First-principles data

AlCu₄ (space group P2₁3), (110) in-plane biaxial strain of -1% / r2SCAN meta-GGA (remark: doubtful) / density of states within about 0.4 eV of the Fermi energy: 0.286 states/eV per atom
TiCoCl₆ (space group R3̄) / SCAN / theoretical bandgap: 1.43 eV
LaPtAlO6 (space group P312), -3% biaxial strain in the (10-10) plane / BLYP / V/N: 13.3 Å3/atom
SO₃ (space group Cmcm) / r²SCANh / theoretical bandgap: 5.13 eV
SnGeSe2 (space group Pm), +0.75% uniaxial strain along [010] / DFT-LDA / electron effective mass: 0.29 m0
VGdO₄ (space group I4₁/amd), (100) in-plane biaxial strain of -1.5% / DFT (PBEsol) / largest on-site spin moment: 6.781 Bohr magnetons / elastic strain energy: 6.972 meV atom⁻¹ / average of the two in-plane principal stresses (tension taken as positive): -5.290 GPa
Fe₃Se₄ (space group P6₃/m) / DFT-LDA / magnetic moment per atom: 0.65 Bohr magnetons per atom; vs experimental value: Fe3Se4 (C2/m): saturation moment per atom 0.1286 μB (powder, experimental value quoted from Lambert-Andron 1969)
Cr₂V₃ (space group R3̄m) / r2SCAN meta-GGA / volumetric mass density: 6.895 g cm⁻³ / average nearest-neighbor distance: 2.464 angstrom / length of lattice vector a: 4.044 angstrom / lattice parameter c: 13.10 angstrom / avg. NN distance at the Cr site (8 neighbors): 2.500 angstrom
VOBr₂ (space group Immm), spin-polarized, FM / DFT-LDA / magnetic moment per atom: 0.25 Bohr magnetons per atom
Al₂CuTi₂ (space group R3m), ε_[0001] = -2%, uniaxial / r2SCAN meta-GGA / length of lattice vector a: 2.889 angstrom / lattice parameter c: 32.30 angstrom / volumetric mass density: 4.551 g cm⁻³ / average nearest-neighbor distance: 2.669 angstrom / minimum first-shell distance around Al: 2.545 angstrom / longest center-to-vertex distance in the Al coordination polyhedron: 2.889 angstrom
Ti3NbN (space group Pm-3m) / MS0 / V/N: 14.5 Å3/atom
Hg3Cd2S5 (space group R3m) / r2SCAN meta-GGA / enthalpy of formation: -0.43 eV/atom
Ca2MnO3 (space group Immm), +3.6% uniaxial strain along [010] / r2SCAN meta-GGA / longest center-to-vertex distance in the O coordination polyhedron: 2.446 angstrom / average strain perpendicular to the loading direction: -0.748 %
Rh3Cu2Ag2 (space group I4/mmm) / r2SCAN meta-GGA / V/N: 14.1 Å3/atom
Sn₈PtNi₇ (space group P3̄m1) / vdW-DF / density of states within about 0.4 eV of the Fermi energy: 0.525 states/eV per atom
NbV₅Ta (space group P1̄) / HSE06 hybrid DFT / density of states within about 0.4 eV of the Fermi energy: 1.151 states/eV per atom